Calculated properties

- NaLiTe [P42/mmc]: DFT-HSE06 calculated smallest direct gap 3.261 eV
- BNbO4 [F-43m, no. 216], biaxial ε∥ = +1%, (001) plane: HSEsol calculated smallest direct gap 6.165 eV
- ordered MgSe0.2Te0.8 [I-4m2, no. 119], biaxial ε∥ = -2%, (001) plane: PBEsol+D3 calculated smallest direct gap 2.323 eV
- CaIn2TiO6 [R3, no. 146]: DFT-HSE06 calculated smallest direct gap 4.364 eV
- RbGeO6I [P312, no. 149]: PBE0 calculated smallest direct gap 5.620 eV
- ordered GeS0.5Se1.5 [Pm, no. 6]: mTASK calculated smallest direct gap 0.760 eV
- La6MoS12 [R-3, no. 148]: M06-SX calculated smallest direct gap 1.403 eV
- α-cristobalite SiO2 [P4_12_12, no. 92], biaxial ε∥ = +0.5%, (001) plane: mTASK calculated smallest direct gap 9.330 eV; vs measured: unstrained SiO2 (P42/mnm): optical gap = 8.75 eV (single crystal, 290 K, optical absorption threshold)
- TlSbF6 [R-3, no. 148]: DFT-HSE06 calculated smallest direct gap 6.398 eV, hole conductivity effective mass (directional harmonic mean) 3.151 m₀, GH 5.09 GPa, E_Hill 13.09 GPa, elastic constant C11 18.96 GPa, elastic constant C12 7.23 GPa
- Lu3AgO6 [P2/m, no. 10]: DFT-HSE06 calculated smallest direct gap 2.330 eV, hole conductivity effective mass (directional harmonic mean) 1.779 m₀
- W3MoS3Se5 [P3m1, no. 156], biaxial ε∥ = -2%, (0001) plane: HISS calculated smallest direct gap 1.641 eV
- ordered ZnSe0.5Te0.5 [I-42d, no. 122]: DFT-PBEsol calculated smallest direct gap 1.156 eV; vs measured: ZnSe0.5Te0.5 (alloy, F-43m): band gap = 2.12 eV
- In4P2AsSb [I-4, no. 82]: DFT-PBEsol (remark: doubtful: the gap is so narrow that the bands may be crossed or inverted) calculated smallest direct gap 0.017 eV
- LiZn2ScSe4 [I-42m, no. 121], at a pressure of 0.5 GPa: DFT-PBEsol calculated smallest direct gap 2.166 eV
- antifluorite Li2Te [Fm-3m, no. 225], biaxial ε∥ = -0.5%, (001) plane: DFT-HSE06 calculated smallest direct gap 4.068 eV, strain-induced change in total energy 0.197 meV per atom, direction-averaged in-plane stress σip (positive for tension) -0.280 GPa
- Al6NP2As3 [P3m1]: DFT (LDA) (remark: doubtful: the gap is so narrow that the bands may be crossed or inverted) calculated smallest direct gap 0.106 eV
- Li4AgBr5 [R3m, no. 160]: B3PW91 calculated smallest direct gap 4.172 eV
- Al4SiGe3P4 [Cm], +2% biaxial strain in the (001) plane: PBEsol+D3 calculated smallest direct gap 0.424 eV
- Al3NP2 [P3m1, no. 156], biaxial ε∥ = -3%, (0001) plane: TPSS (remark: doubtful: the gap is so narrow that the bands may be crossed or inverted) calculated smallest direct gap 0.050 eV
- La2Zr2O7 [C2/m, no. 12]: GW (G0W0 from r2SCAN) calculated smallest direct gap 5.758 eV
- K2Tl3InBr6 [C2, no. 5], +1.5% (001) biaxial strain, out-of-plane dimension fixed: B3PW91 calculated smallest direct gap 3.833 eV
- ordered K2Se0.5Te0.5 [R-3m, no. 166]: DD-r2SCANH calculated smallest direct gap 3.826 eV
- BaAl2O4 [Ama2]: revPBE0 calculated smallest direct gap 6.482 eV; vs measured: BaAl2O4 (P63): band gap = 5.8 eV (approximate)
- SrLa2S2F4 [I4/mmm, no. 139]: r2SCAN+D3(BJ) calculated smallest direct gap 2.215 eV
- ordered Ba0.75Ca0.25Se [P4/mmm, no. 123]: DFT-HSE06 calculated smallest direct gap 2.774 eV
- ordered Mg0.5Zn0.5O [Cmmm, no. 65], biaxial ε∥ = -1.5%, (001) plane: r2SCAN0 calculated smallest direct gap 4.785 eV; vs measured: Mg0.5Zn0.5O (alloy, P63mc): band gap = 4.5 eV (film)
- MgCu2GeTe3Se [Cm], on the lattice of MgCu2SiTe3Se: DFT-r2SCAN calculated smallest direct gap 0.480 eV
- Ca3GeO5 [P-43m]: DD-PBE0 calculated smallest direct gap 5.319 eV
- Sr2Sn4Te5S [C2/m]: DFT-HSE06 calculated smallest direct gap 0.995 eV
- Ga3AlAs2Sb2 [Pmm2, no. 25]: r2SCAN+rVV10 calculated smallest direct gap 0.511 eV
- CdCl2 [P-3m1, no. 164]: HSE06+D3(BJ) calculated smallest direct gap 5.090 eV; vs measured: CdCl2 (R-3m): band gap = 6.4 eV (single crystal, near-normal-incidence reflectance)
- tetragonal ZrO2, at a pressure of 20 GPa: DFT-HSE06 calculated smallest direct gap 5.880 eV; vs measured: ZrO2 (tetragonal, P42/nmc): smallest direct gap = 5.87 eV (film, nanostructure, 5 nm layers in Al2O3 nanolaminate, Al2O3 absorption subtracted, optical transmission and reflection)